Simulation summary

Crystal; Symmetry; System; Theory; Computed bandgap [eV]; experiment
GaO4Ta; Pnc2, #30; (010) facet, slab thickness = 11.6 Å; DFT-HSE06; 4.9; bulk GaO4Ta (P2/c): band gap 4.61 eV (powder, diffuse reflectance)
Ag9Cu; P4/m; (110) surface, 18.0 Å film; DFT-HSE06; 0.0; -
Co2Sn3Y3; C2/m, #12; (010) facet, slab thickness = 4.3 Å; AM05; 0.0; -
CdPb2Se3; Immm, #71; -; DFT-HSE06; 0.8; -
CaFeNiSi2; I-4m2; (100) surface, 5.8 Å film; DFT-HSE06; 0.0; -
delta-AlLiO2; -; -; GW (G0W0@r²SCAN); 9.2; -
Al4As3P; Pm-3m, #221; -; DFT-r2SCAN; 0.0; -
PtCuZn3; C2/c; (001) surface, 4.3 Å film; r²SCAN+SOC; 0.0; -
B4Fe; P6_3/mmc, #194; (10-10) facet, slab thickness = 9.9 Å; DFT-HSE06; 0.0; bulk B4Fe (phase not stated): band gap 0 eV (a metal, no gap)
Co2ScZr; Fm-3m, #225; -; DFT-HSE06; 0.0; -
Ba2GaSn6; Fm-3m; (110) surface, 10.8 Å film; DFT-HSE06; 0.0; -
MgTe; R-3m, #166; two-dimensional crystal, 2 monolayers; GW (G0W0@r²SCAN); 4.2; bulk MgTe (F-43m): band gap 3.67 eV (2 K)